We ran PET-OMat-S (machine-learned potential) on hexagonal Pt5Rh (No. 189) and found that its bulk modulus K is 230 GPa.

We ran r2SCAN meta-GGA on tetragonal Au2In3Sb (No. 115) and found that its mean atomic volume is 24 Å^3/atom.

When Hf2Zn3Ga (Pmm2) is calculated with DFT (PBEsol), the frequency of the lowest Γ-point optical mode (negative values denote imaginary frequencies) is 92.62 cm-1.

We ran r2SCAN meta-GGA on Ge3Si (P3m1) (-2% biaxial strain in the (0001) plane) and found that its εzz (z normal to the (0001) plane) is 0.537 %.

We ran r²SCAN+SOC on cubic LaRu (No. 221) and found that its computed bandgap energy is 0.0 eV.

We ran r²SCAN+D3(BJ) on 1T-platinum disulfide (No. 164) and found that its unit cell dimension a is 3.552 Å, its cell parameter along the c axis is 5.088 Å, its volumetric mass density is 7.743 g/cm³, its mean nearest-neighbor separation is 2.387 Å and its average distance from Pt to its 6 nearest neighbors is 2.387 Å. Experimentally, PtS2 (P-3m1) has a = 3.543, c = 5.039 Å (diffraction) and a density of 7.66 g/cm³ (hexagonal, powder).

We ran r2SCAN meta-GGA on FeB-type hafnium monosilicide (No. 62) and found that its mean atomic volume is 17 Å^3/atom. As measured, HfSi (Pnma) has a volume of 16.97 Å³/atom (diffraction).

We ran DFT (PBEsol) on LaAgGa2Al (I-4m2) and found that its formation energy from the elements is -0.5 eV atom⁻¹.

We ran r²SCAN-L on orthorhombic LiAgS (No. 67) and found that its orientationally averaged effective hole mass (harmonic average) is 0.536 mₑ.

When orthorhombic zirconia (No. 29) is calculated with DFT (PBEsol), the mean atomic volume is 11 Å^3/atom. When it is measured, the volume is 11.28 Å³/atom (diffraction).

When MnSi2 (P4/mmm) is calculated with DFT (PBEsol), the mean atomic volume is 13 Å^3/atom.

When rhombohedral nickel(II) telluride (No. 166) (-1% uniaxial strain along [1-100]) is calculated with HSE06+D3(BJ), the mean atomic volume is 19 Å^3/atom. In experiments on unstrained NiTe (P63/mmc), the volume is 18.15 Å³/atom (diffraction).